We ran GFN1-xTB (tight binding) on AsGaIn₂P₂ [#156] (ε_biax = +1% in the (101̄0) plane) and found that its atomic volume is 25.3 Å³ per atom.
We ran PBE on In2GaAlO6 [P-6m2] (-1.6% uniaxial strain along [0001]) and found that its atomic volume is 11.6 Å³ per atom.
When CNTi₂ [#44] is calculated with PET-OMat-S (machine-learned potential), the formation enthalpy is -0.82 eV/atom.
When ordered InP₀.₅As₀.₅ [#115] (+3.6% shear deformation between [110] and [001]) is calculated with PBEsol, the avg. NN distance rNN is 2.563 Å, the shortest In nearest-neighbour distance is 2.550 Å and the longest In bond length in the first coordination shell is 2.626 Å.
We ran r2SCAN on ordered Si₀.₅Ge₀.₅ [#8] and found that its bulk modulus K is 86 GPa.
When HfSnSSe3 [P3m1] is calculated with GW (G0W0 from LDA), the calculated bandgap is 0.63 eV.
We ran GW (G0W0 from PBE) on ordered Ge₀.₅Si₀.₅O₂ [#65] (ε_biax = -0.75% in the (001) plane) and found that its calculated minimum vertical band gap is 5.058 eV.
We ran r2SCAN on IrSi₂Ti [#11] (ε_biax = +2% in the (001) plane) and found that its atomic volume is 14.4 Å³ per atom.
When Sn2GeSi2 [Imm2] (-1.2% uniaxial strain along [100]) is calculated with LDA, the calculated bandgap is 0.00 eV.
We ran PBE on ordered Zr₀.₅Ti₀.₅N [#123] (ε_biax = -2.4% in the (001) plane) and found that its relative change in the (001) interplanar spacing is 1.242 %.
We ran vdW-DF2 on GeO₃Ti [#148] (ε_biax = -1% in the (0001) plane) and found that its average electron effective mass is 1.56 mₑ.
We ran mBJ on ordered OsGe₀.₂₅Si₀.₇₅ [#146] (ε_biax = -3% in the (112̄0) plane) and found that its calculated minimum vertical band gap is 0.465 eV.
When ordered AlP₀.₇₅As₀.₂₅ [#8] is calculated with SCAN, the mh* (harmonic average over directions) is 0.331 mₑ.
When AsBa₂S₆Sb [#225] is calculated with PET-OMat-S (machine-learned potential), the atomic volume is 25.0 Å³ per atom.
When ordered W₀.₅Mo₀.₅S₀.₇₅Te₁.₂₅ [#6] is calculated with optB88-vdW, the calculated bandgap is 0.27 eV.
We ran r2SCAN on Zn3S2Se [R3] and found that its formation enthalpy is -0.93 eV/atom.
When S₂Te₂TiW [#187] is calculated with PBE+D3(BJ), the average DOS within approximately ±0.2 eV of the Fermi level is 0.555 states/eV per atom and the maximum atom-resolved spin moment is 0.204 μ_B.
When Ge₂PbSi [#156] (ε_biax = +3% in the (0001) plane) is calculated with r2SCAN, the average DOS within approximately ±0.2 eV of the Fermi level is 0.124 states/eV per atom.
When AlN (P63mc) is measured, the band gap is 6.1 eV (wurtzite, single crystal, 1.7 K, optical reflectance plus estimated exciton binding energy). When 2H-aluminum nitride is calculated with GW (G0W0 from PBEsol), the calculated bandgap is 5.61 eV.
We ran LDA on PbSnO2 [P4mm] and found that its bulk modulus K is 45 GPa.
When AlMoN₂ [#164] is calculated with PBE, the atomic volume is 9.3 Å³ per atom.
When Pd [Fm-3m] is calculated with GFN1-xTB (tight binding), the energy with respect to the hexagonal close-packed structure is -12.71 meV atom⁻¹.
We ran PBEsol on Pb₇Sn [#156] (remark: without LO-TO splitting) and found that its maximum zone-center phonon frequency (no LO-TO splitting) is 138 cm-1.
When AgSeTe₂ [#139] (uniaxial [001] strain of -1.5%) is calculated with PBEsol, the atomic volume is 24.7 Å³ per atom.